Calculated properties

[GAM] AlHBr (Immm) (remark: doubtful: it relaxed to a cell whose proportions differ from the given one's by over 8%; without LO-TO splitting): highest-frequency Γ mode without LO–TO splitting = 4405 1/cm
[optB88-vdW] Mg2CaBN3 (P63/mmc), -1.5% biaxial strain in the (0001) plane: volume = 14.3 Å³/atom
[SevenNet-l3i5 (machine-learned potential)] Ru4Zn2AlGe (P4/mmm): G_Hill = 51.69 GPa, Young's modulus (Voigt–Reuss–Hill average) = 141.8 GPa, elastic stiffness constant C11 = 260.2 GPa, elastic stiffness constant C12 = 142.3 GPa, elastic stiffness constant C13 = 156.5 GPa, elastic stiffness constant C33 = 230.0 GPa
[DFT-r2SCAN] Si5C (P3m1), at 4 GPa: calculated E_g = 0.00 eV
[rev-vdW-DF2] Hf3S4Se2 (P31m): volume = 23.1 Å³/atom
[PET-OMAD-S (machine-learned potential)] Hf2Zr3NbN6 (P-6m2): E_f = -1.82 eV/atom
[DFT-r2SCAN] HfTaZn (Ima2): mean density of states in a window of roughly ±0.2 eV centred on E_F = 0.746 states/eV per atom, ħω_p (directional average) = 3.396 eV, mean ρ_0 × λ over crystal directions = 15.05 10⁻¹⁶ Ω m²
[MACE-MPA-0 (machine-learned potential)] Ga2B4As3Bi3 (P3m1): volume = 20.3 Å³/atom
[HSEsol] Nb2Ti3Mn (R-3m): G_Hill = 82.57 GPa, Young's modulus (Voigt–Reuss–Hill average) = 213.9 GPa, elastic stiffness constant C11 = 282.8 GPa, elastic stiffness constant C12 = 86.30 GPa, elastic stiffness constant C13 = 134.1 GPa, elastic stiffness constant C33 = 304.7 GPa
[PET-OMat-S (machine-learned potential)] In3GaSbAs3 (Amm2) (remark: without LO-TO splitting): highest-frequency Γ mode without LO–TO splitting = 218 1/cm
[r2SCAN0] Cs2RbTlCl4 (I4/mmm), +2% [001] uniaxial strain, lateral dimensions fixed: calculated lowest direct band-gap energy E_dir = 5.981 eV, energy relative to the unstrained structure = 1.388 meV atom⁻¹, applied uniaxial stress (σ > 0 for tension) = 0.661 GPa
[DFT (LDA)] SrZn2GaSi (I4mm): mean density of states in a window of roughly ±0.2 eV centred on E_F = 0.223 states/eV per atom
[SevenNet-l3i5 (machine-learned potential)] Hf4ZnSnC2 (P-6m2): E_f = -0.72 eV/atom
[DFT-PBEsol] NbW5Ta2 (I4/mmm): elastic stiffness constant C33 = 463.7 GPa, elastic stiffness constant C44 = 102.3 GPa, Hill-averaged Poisson ratio = 0.318, speed of sound (longitudinal, polycrystalline) = 4.957 km/s, transverse acoustic velocity v_T in polycrystalline form = 2.562 km/s, Θ_D (elastic) = 337.0 K
[Tersoff (force field)] GeSi4 (I-4m2), at 0.5 GPa: volume = 20.4 Å³/atom
[evGW@r2SCAN] In2Al2N3As (C2), on the lattice of In2Al2N3P: calculated E_g = 0.94 eV
[DFT-PBEsol] Mg3Hf2ZrO9 (Cmmm): E_f = -2.68 eV/atom
[MN15-L] Li2TlAlSe4 (I-4): harmonic average of the effective mass of holes over crystal directions = 0.590 m_0
[DFT-r2SCAN] Rb2H2Te (C2/c), (100) in-plane biaxial strain of +1.6%, no out-of-plane cell relaxation: calculated E_g = 3.45 eV
[DFT-r2SCAN] HgZnSe2 (P-4m2), at 3 GPa: cell parameter a = 4.093 Å, c lattice constant = 5.918 Å, mass density = 7.100 g/cc, mean nearest-neighbour distance = 2.480 Å, shortest bond length from Se to its first coordination sphere = 2.432 Å, first-shell Se bond distance (max.) = 2.626 Å
[DFT-PBEsol] Mg3La (Fm-3m) (remark: doubtful: the k-mesh, or the interpolation on it, may be too coarse): mean density of states in a window of roughly ±0.2 eV centred on E_F = 0.485 states/eV per atom, Fermi-surface average of v_F = 5.821 10⁵ m/s
[DFT-PBEsol] Pt3Zn (P-6m2): volume = 14.6 Å³/atom; vs measured: Pt3Zn (Pm-3m): volume 14.75 Å³/atom (diffraction)
[AM05] zinc-blende MgTe, -1% strain applied along the [110] axis: calculated E_g = 2.43 eV; vs measured: unstrained MgTe (F-43m): band gap 3.6 eV
[DFT-r2SCAN] Sc2InN (P63/mmc), keeping the Y2InN lattice: phonon-limited in-plane resistivity ρ_ab at room temperature = 45.65 μΩ cm, phonon contribution to the c-axis resistivity at room temperature = 176.3 μΩ cm, λ_e-ph = 0.677, conduction-electron mean free path at room temperature = 2.764 nm
[rigid-ion Morse (force field)] ZrSiO4 (I41/amd), -1% biaxial strain in the (110) plane: volume = 10.8 Å³/atom; vs measured: unstrained ZrSiO4 (I41/amd): volume 10.90 Å³/atom (diffraction)
[rVV10] CuAu-ordered CuAlSe2: volume = 21.9 Å³/atom; vs measured: CuAlSe2 (I-42d): volume 21.54 Å³/atom (diffraction)
[r2SCAN+D3(BJ)-ATM] CsHS (P21/m): lowest Γ-point phonon frequency excluding acoustic modes (imaginary reported as negative) = 20.15 1/cm, one-third of the trace of the high-frequency dielectric tensor = 2.735, polarization-averaged long-wavelength refractive index = 1.654
[vdW-DF2] AgCaScF6 (P3): G_Hill = 34.99 GPa, Young's modulus (Voigt–Reuss–Hill average) = 93.07 GPa, elastic stiffness constant C11 = 129.3 GPa, elastic stiffness constant C12 = 62.52 GPa, elastic stiffness constant C13 = 75.43 GPa
[DFT (LDA)] β-Ti3Au (Pm-3n): volume = 15.6 Å³/atom; vs measured: volume 16.54 Å³/atom (diffraction)
[BEEF-vdW] open-framework Si (Si24) (Cmcm), -0.8% uniaxial strain along [010]: lowest Γ-point phonon frequency excluding acoustic modes (imaginary reported as negative) = 54.53 1/cm
[r2SCAN+D3(BJ)] Zr4P2SeS3 (Pm): E_f = -1.70 eV/atom
[DFT-HSE06] K2SbO3F (I4mm): mass density = 4.198 g/cc, mean nearest-neighbour distance = 2.185 Å, cell parameter a = 3.928 Å, c lattice constant = 13.69 Å, average nearest-neighbor distance at the 6-coordinate Sb site = 1.982 Å